AlAs$_2$In$_2$Sb (P3m1, #156), substitutional Te impurity at the Sb site (TeSb), 1 out of 4; DFT (LDA); calculated occupied-unoccupied gap 0.000 eV
wolframite indium niobate (001) surface, d$_{slab}$ = 5.1 Å; HSE03; VBM depth below vacuum 7.80 eV
ordered W$_{0.4}$Mo$_{0.6}$ (010) surface (Fmmm, #69), d$_{slab}$ = 4.4 Å; EAM (force field); surface formation energy 2.31 J m-2
B3N2P (Cm), neutral N vacancy (site 3 of 4), 36-atom cell, from the pure elements; DFT (r2SCAN) (remark: doubtful: it includes the strain energy of another functional's geometry); ΔE$_f$ 3.21 eV
body-centered tetragonal zinc oxide, neutral vacancy on the Zn sublattice (VZn), 32-atom supercell at +3% equibiaxial strain parallel to (001), O-rich growth conditions; DFT-PBEsol; ΔE$_f$ 2.43 eV
InCu3O2 (R-3m), (0001) surface, 9.8 Å film; DFT-PBE; electron affinity 4.24 eV
half-Heusler NiSbZn (110) surface, d$_{slab}$ = 8.3 Å; DFT-PBEsol; calculated VBM–CBM gap 0.00 eV
niobium aluminum carbide Nb$_3$AlC$_2$ (P6$_3$/mmc, #194), substitutional Ga impurity at the Al site (GaAl), Ga doping level: 16.7%; DFT-PBE (remark: doubtful: differences from other cells or methods may come from unequal k-meshes, smearings or other settings); a-axis length 3.120 Å; cell parameter along the c axis 19.20 Å; avg. dopant–NN distance (12 neighbors) 2.995 Å; volume change per atom -0.141 %
tetragonal Mn2As (P4/nmm), (001) surface, 12.6 Å film; DFT-PBE; workfunction 3.57 eV
barium cadmium arsenide Ba$_2$CdAs$_2$ (Cmc2$_1$, #36), (100) facet, d$_{slab}$ = 6.8 Å; WC; electron affinity 2.75 eV
Th2S3-type titanium(III) oxide (100) surface (Pnma, #62), d$_{slab}$ = 15.8 Å; DFT (LDA) (remark: doubtful: it includes the strain energy of another functional's geometry); surface formation energy 2.05 J m-2
gallium (Ga) (Cmce, #64), (010) facet, d$_{slab}$ = 15.3 Å; DFT-PBEsol; near-Fermi-level density of states (DOS, window half-width ≈ 0.2 eV) 0.468 states/eV per atom
Hg2SiO4 (Fddd), Al substituting for Si, 1 in 4; vdW-DF-cx (remark: doubtful); total spin moment m$_s$ of the cell 0.328 μ_B; maximum atom-resolved spin moment 0.035 μ_B
ClCs$_2$PTi (11$\bar{2}$0) surface (P$\bar{6}$m2, #187), d$_{slab}$ = 8.5 Å; SevenNet-0 (machine-learned potential); surface formation energy -0.17 J m-2
hafnium tantalum carbide Hf$_2$Ta$_3$C$_5$ (C2/m, #12), neutral vacancy on the Ta sublattice (VTa) (site 2 of 2), pure-element reservoirs, 30-atom supercell; PET-OMat-S (machine-learned potential); ΔE$_f$ 5.03 eV
tin dioxide (SnO$_2$) (P3$_2$21, #154), (0001) facet, d$_{slab}$ = 8.5 Å; DFT (LDA); VBM depth below vacuum 7.69 eV [experiment: SnO2 (rutile, P42/mnm): ionisation energy = 8.5 eV]
silver copper fluoride AgCuF$_4$ (P2$_1$/c, #14); PET-MAD-S 1.6+D3(BJ) (machine-learned potential); V/N 12.5 Å3/atom
niobium molybdenum sulfide NbMoS$_4$ (Cm, #8); optB88-vdW; near-Fermi-level density of states (DOS, window half-width ≈ 0.2 eV) 0.503 states/eV per atom
rock salt indium nitride, neutral vacancy on the In sublattice (VIn), 32-atom supercell; DFT-PBEsol (remark: doubtful); near-Fermi-level density of states (DOS, window half-width ≈ 0.4 eV) 0.378 states/eV per atom
HgGeNAs (P3m1), (11-20) surface, 5.8 Å film; PET-OMat-S (machine-learned potential); surface formation energy 0.33 J m-2
intermetallic PdIn (P4/mmm, #123), biaxially strained by +1% in the (001) plane; DFT-PBEsol; near-Fermi-level density of states (DOS, window half-width ≈ 0.4 eV) 0.362 states/eV per atom
CrOCl, neutral Cl vacancy in a sheet, 24-atom cell; vdW-DF-C09; total spin moment m$_s$ of the cell 25 μ_B; maximum atom-resolved spin moment 3.204 μ_B
Pb2ZrTiO6 (Amm2), (010) surface, 12.0 Å film; MACE-MPA-0 (machine-learned potential); surface formation energy 0.64 J m-2
CdAl2Se4 (Fd-3m), neutral Cd interstitial, 28-atom cell; DFT-PBE; maximum host-atom displacement 1.840 Å